{"compound": "ordered BaAgBiSe0.5S2.5", "space_group": "Pm", "method": "r2SCAN meta-GGA", "atomic volume [Å^3/atom]": 26.8}
{"compound": "TiTa2Cr", "space_group": "P4/mmm", "method": "DFT-LDA", "atomic volume [Å^3/atom]": 15.2}
{"compound": "MgPt2Ga", "space_group": "I4/mmm", "method": "HSE06 hybrid DFT", "bulk modulus B [GPa]": 169}
{"compound": "Sn3Pb2S2Se3", "space_group": "Imm2", "method": "r2SCAN meta-GGA", "mean Sn–neighbor distance (6 nearest neighbors) [Å]": 3.014}
{"compound": "Mg2ScNbO6", "space_group": "Fm-3m", "method": "BEEF-vdW", "remark": "without LO-TO splitting", "highest optical phonon frequency at Γ [cm⁻¹]": 902}
{"compound": "BaAu2GaGe", "space_group": "F222", "method": "HSE12s", "calculated bandgap energy [eV]": 0.00}
{"compound": "YCs2BiSeS3", "space_group": "Pm", "method": "r2SCAN meta-GGA", "theoretical density [g/cm3]": 4.974, "mean NN distance [Å]": 2.977, "a-axis lattice constant [Å]": 7.267, "lattice parameter b [Å]": 4.174, "c [Å]": 8.478, "∠(a, c) of the conventional cell [deg]": 106.4}
{"compound": "rhombohedral BN", "system": "+2% biaxial strain in the (0001) plane", "method": "DFT-LDA", "remark": "without LO-TO splitting", "highest optical phonon frequency at Γ [cm⁻¹]": 1305, "experiment": "unstrained BN (rhombohedral, ABC stacking, R3m): highest zone-centre phonon 1366 cm⁻¹ (powder, Raman spectroscopy)"}
{"compound": "L12 CrPt3", "space_group": "Pm-3m", "method": "r2SCAN meta-GGA", "atomic volume [Å^3/atom]": 14.8, "experiment": "volume 14.52 Å³/atom (diffraction)"}
{"compound": "YAl2CNO", "space_group": "R-3m", "system": "on the lattice of ScAl2CNO", "method": "DFT (PBEsol)", "remark": "doubtful: the gap is so narrow that the bands may be crossed or inverted", "calculated min. direct gap [eV]": 0.904}
{"compound": "Sn2V2CGe3", "space_group": "Pmm2", "method": "DFT (PBEsol)", "atomic volume [Å^3/atom]": 20.7}
{"compound": "GaSbSSe2", "space_group": "P3m1", "method": "rVV10", "atomic volume [Å^3/atom]": 24.6}
{"compound": "Au8SF6", "space_group": "R-3", "method": "HSE06 hybrid DFT", "atomic volume [Å^3/atom]": 17.2}
{"compound": "MgYPdGa", "space_group": "F-43m", "method": "r2SCAN meta-GGA", "wavenumber of the lowest-lying optical phonon at the Brillouin zone centre (negative if imaginary) [cm⁻¹]": 79.13, "300 K electron mean free path [nm]": 3.330}
{"compound": "CMo2", "space_group": "P-3m1", "method": "HSE06 hybrid DFT", "electronic density of states near the Fermi level (within about 0.2 eV) [states/eV per atom]": 0.385, "mean Fermi velocity ⟨vF⟩ [10⁵ m/s]": 7.653}
{"compound": "In2Cu", "space_group": "C2/c", "method": "HSE12", "electronic density of states near the Fermi level (within about 0.2 eV) [states/eV per atom]": 0.271}
{"compound": "NbSi", "space_group": "Pm-3m", "method": "MACE-MPA-0 (machine-learned potential)", "energy difference ΔE with respect to the Cmcm phase [meV atom⁻¹]": 350.9}
{"compound": "Al4P3N", "space_group": "P-43m", "method": "WC", "ΔHf [eV/atom]": -0.65}
{"compound": "spinel Mg2SiO4", "system": "+3% biaxial strain in the (110) plane", "method": "r2SCAN meta-GGA", "theoretical density [g/cm3]": 3.414, "mean NN distance [Å]": 1.795, "shortest Si–X distance (X in the first shell) [Å]": 1.675, "longest center-to-vertex distance in the Si coordination polyhedron [Å]": 1.682, "out-of-plane strain ε⊥ for the (110) orientation [%]": -1.492, "experiment": "unstrained Mg2SiO4 (ringwoodite, Fd-3m): density 3.563 g/cm³"}
{"compound": "wurtzite BP", "method": "r2SCAN meta-GGA", "a-axis lattice constant [Å]": 3.188, "c [Å]": 5.290, "theoretical density [g/cm3]": 2.981, "mean NN distance [Å]": 1.957, "mean P–neighbor distance (4 nearest neighbors) [Å]": 1.963, "experiment": "BP (sphalerite, F-43m): density 2.97 g/cm³ (theoretical (X-ray) density)"}
{"compound": "ordered Ba0.5Ca0.5", "space_group": "Pmmn", "system": "on the lattice of BaSr", "method": "r2SCAN meta-GGA", "calculated bandgap energy [eV]": 0.00}
{"compound": "RbMgAs3O6", "space_group": "R3", "method": "r2SCAN+D3(BJ)-ATM", "ε(0)": 6.6}
{"compound": "Hf2Nb2CN3", "space_group": "Cmmm", "method": "GAM", "ΔHf [eV/atom]": -0.57}
{"compound": "IF3", "space_group": "Cmc2_1", "method": "PBEsol+D3", "remark": "doubtful", "wavenumber of the lowest-lying optical phonon at the Brillouin zone centre (negative if imaginary) [cm⁻¹]": 67.30}
{"compound": "GaSb", "space_group": "R-3m", "method": "HISS", "remark": "doubtful: it includes the strain energy of another functional's geometry", "energy relative to zinc blende [meV atom⁻¹]": 97.97}
{"compound": "PtAg3", "space_group": "Pm-3m", "system": "at 2 GPa", "method": "SevenNet-l3i5 (machine-learned potential)", "atomic volume [Å^3/atom]": 17.0}
{"compound": "K2NbF4", "space_group": "I4/mmm", "method": "HSE06 hybrid DFT", "remark": "doubtful: it relaxed to a cell whose proportions differ from the given one's by over 8%", "atomic volume [Å^3/atom]": 18.4}
{"compound": "ordered ScRhTe0.25S0.75", "space_group": "P-43m", "method": "DFT (PBEsol)", "atomic volume [Å^3/atom]": 17.6}
{"compound": "rhombohedral BaTiO3", "system": "at 16 GPa", "method": "DFT (PBEsol)", "relative volume variation [%]": -8.411}
{"compound": "BaZnTe2O7", "space_group": "Ama2", "system": "at 5 GPa", "method": "BEEF-vdW", "calculated min. direct gap [eV]": 1.837}
{"compound": "MnCo2InGa2", "space_group": "I4/mmm", "method": "SevenNet-l3i5 (machine-learned potential)", "ΔHf [eV/atom]": -0.09}
{"compound": "TaW4Mo", "space_group": "Cmm2", "method": "EAM (force field)", "wavenumber of the lowest-lying optical phonon at the Brillouin zone centre (negative if imaginary) [cm⁻¹]": 61.06}